DFT results

Compound; Space group; Case; observed; Theory; Remark; Result
tetragonal CoW2Ge3Si3; I4mm; -; -; DFT-r2SCAN; -; "mass density 9.807 g/cm³; mean nearest-neighbour distance 2.503 angstrom; cell length a 3.262 angstrom; lattice parameter c 23.20 angstrom; average distance from the Co site to its 10 nearest neighbors 2.560 angstrom"
trigonal MgGeN2; P3m1; -; -; DFT-PBEsol; -; "C33 279.4 GPa; C44 54.96 GPa; polycrystalline Poisson's ratio ν (Hill average) 0.280; polycrystalline P-wave velocity 7.358 km/s; vt (polycrystal) 4.069 km/s; ΘD (elastic) 590.0 K"
cubic perovskite CsGeCl3; -; -; -; DFT-r2SCAN; -; lowest q = 0 optical phonon frequency ν_opt (minus sign if imaginary) -150.7 cm⁻¹
orthorhombic intermetallic VPtNi; Imm2; -3.6% equibiaxial strain in (010), other strain components zero; -; DFT-PBEsol; -; "electronic DOS in a window of about ±0.2 eV centered on the Fermi energy 0.727 states/eV per atom; average electron speed at the Fermi level 4.023 10⁵ m/s"
EuReC2; Cmcm; -; -; PBE+U; -; V/N 16.0 Å3/atom
wurtzite CuCl; -; -; CuCl (F-43m): highest zone-centre phonon = 173 cm⁻¹ (single crystal, 80 K, Raman); DFT-PBE; without LO-TO splitting; maximum zone-center phonon frequency (no LO-TO splitting) 246 cm⁻¹
GaAlN2; P3m1; -0.8% biaxial strain in the (11-20) plane; -; DFT-PBE; -; static relative permittivity 9.6
RuAsI; P-6m2; -; -; rev-vdW-DF2; -; "mass density 7.439 g/cm³; mean nearest-neighbour distance 2.617 angstrom; cell length a 3.561 angstrom; lattice parameter c 12.31 angstrom; average distance from the Ru site to its 6 nearest neighbors 2.617 angstrom"
wurtzite GaN; P63mc; -; bulk modulus = 188 GPa (hexagonal); DFT-PBEsol; -; K0 185 GPa
Sr2TiRuO6; P4/mmm; at 1.5 GPa; -; TPSS; -; magnetic moment per atom 0.12 μB/atom
rhombohedral intermetallic Fe3PtNi4; R-3m; biaxially strained by +2.25% in the (0001) plane; -; EAM (force field); -; "ΔE vs. the undeformed cell 11.23 meV/atom; mean in-plane normal stress in the tension-positive convention 6.629 GPa"
Au3Ag2Cu2Al2; P3m1; at 1.5 GPa; -; DFT-PBEsol; -; "cell length a 4.369 angstrom; lattice parameter c 8.184 angstrom; mass density 12.12 g/cm³; mean nearest-neighbour distance 2.619 angstrom; minimum distance from Cu to its nearest neighbors 2.528 angstrom; maximum first-shell bond length around copper 3.165 angstrom"
orthorhombic tantalum niobium carbide Ta5NbC6; Cmmm; -; -; WC; -; electronic DOS in a window of about ±0.4 eV centered on the Fermi energy 0.302 states/eV per atom
rock-salt GaTe; Fm-3m; -; -; DFT (LDA); doubtful: it includes the strain energy of another functional's geometry; structural energy difference relative to the P-6m2 form 71.49 meV/atom
SnGeSi4N8; Pm; -1% biaxial strain in the (001) plane; -; DFT-PBEsol; -; calculated Eg^dir 2.922 eV
trigonal Zn2SeS; P3m1; ordering with P3m1 symmetry, 38% of pairs unlike; -; HSE06@PBE; -; calculated energy band gap 2.54 eV
orthorhombic intermetallic Ru5Pt3Ag2; Cmmm; +3% [100] uniaxial strain; -; CHGNet 0.3.0 (machine-learned potential); doubtful: it relaxed to a cell whose proportions differ from the given one's by over 8%; "ΔE vs. the undeformed cell 2.128 meV/atom; uniaxial stress σ (positive in tension) 1.486 GPa"
monoclinic tantalum vanadium oxide TaVO5; P2/m; biaxially strained by +2% in the (001) plane; -; HSEsol; -; calculated energy band gap 1.89 eV
MoSiC2; P3m1; -1.5% uniaxial strain along [0001]; -; DFT (LDA); -; "electronic DOS in a window of about ±0.2 eV centered on the Fermi energy 0.323 states/eV per atom; average electron speed at the Fermi level 3.405 10⁵ m/s; ΔE vs. the undeformed cell 3.501 meV/atom; uniaxial stress σ (positive in tension) -6.170 GPa"
HfZr3O8; P-4m2; -0.75% biaxial strain in the (001) plane; -; HSE06@PBE; -; calculated energy band gap 6.20 eV
tetragonal iron nickel oxide FeNiO2; P4/mmm; biaxially strained by -1.5% in the (001) plane; -; DFT-PBE; -; V/N 9.7 Å3/atom
gamma-TaNO; -; -; -; DFT-PBEsol; -; me* 1.10 m₀
AgNi2Sn; F-43m; -; -; MACE-MPA-0 (machine-learned potential); -; E_form 0.10 eV atom⁻¹
ZrTiH4; C2/m; -; -; MACE-MPA-0 (machine-learned potential); doubtful; K0 143 GPa
β-NaS; P63/mmc; biaxially strained by -3% in the (11-20) plane; -; PET-MAD-S 1.6 (machine-learned potential); -; "ΔE vs. the undeformed cell 7.041 meV/atom; mean in-plane normal stress in the tension-positive convention -1.811 GPa"
trigonal magnesium cadmium zinc telluride MgCd3Zn2Te6; P3m1; biaxially strained by +2% in the (0001) plane; -; PBE0@PBE; -; calculated Eg^dir 2.427 eV
tetragonal intermetallic Na2Zn; I4/mcm; -; -; DFT-PBEsol; doubtful: it relaxed to a cell whose proportions differ from the given one's by over 8%; electronic DOS in a window of about ±0.2 eV centered on the Fermi energy 0.367 states/eV per atom
monoclinic intermetallic Co2PdPt; P21/m; -; -; optB88-vdW; -; magnetic moment per atom 1.05 μB/atom
tetragonal intermetallic TaCo2Al; P4/mmm; -; -; SevenNet-l3i5 (machine-learned potential); "doubtful: it relaxed to a cell whose proportions differ from the given one's by over 8%; without LO-TO splitting"; maximum zone-center phonon frequency (no LO-TO splitting) 304 cm⁻¹
rhombohedral Cs4MnAs2Cl12; R-3m; -; -; SevenNet-0 (machine-learned potential); -; E_form -1.46 eV atom⁻¹
TaCrN2; Pmm2; -; -; RPBE; -; "electronic DOS in a window of about ±0.2 eV centered on the Fermi energy 0.465 states/eV per atom; average electron speed at the Fermi level 2.464 10⁵ m/s; spin polarisation near the Fermi level -2.36 %; maximum site-projected spin moment 0.496 μB"
trigonal Cd2SSe; P3m1; +1% [0001] uniaxial strain; -; DFT-HSE06; -; calculated Eg^dir 1.307 eV